fcc Ir (space group Fm-3m), at 2.5 GPa by PBEsol => electronic DOS in a window of about ±0.2 eV centered on the Fermi energy 0.884 states/eV per atom, mean carrier speed at the Fermi energy 8.095 10⁵ m/s, direction-averaged Drude plasma frequency 10.81 eV, orientation-averaged ρλ product 3.659 10⁻¹⁶ Ω m² [measured: Ir (Fm-3m): product of resistivity and mean free path = 3.8 10⁻¹⁶ Ω m² (film, 295 K, by Fuchs' model, Fuchs-Sondheimer fit of resistivity against thickness)]
HfGeN2 (space group P-6m2, no. 187) by PBEsol => density 9.454 g/cc, mean nearest-neighbour distance 2.265 angstrom, unit cell dimension a 3.123 angstrom, lattice constant c 5.803 angstrom, Ge-site bond length averaged over the 6 nearest neighbours 2.424 angstrom